Simulation summary

BiFeO3 (R3c, rhombohedral) / revTPSS (remark: not the ground state) / density of electronic states g(E) within roughly 0.4 eV on either side of the Fermi level: 0.539 states/eV per atom / spin polarization near the Fermi level: -53.81 % / maximum spin magnetic moment on a single atom: 2.944 μB; vs experimental value: ordered moment = 3.9 μB (for Fe, give or take 0.2, including the spin that spreads onto neighbouring oxygen, at 5 K, by inelastic neutron scattering, on a single crystal)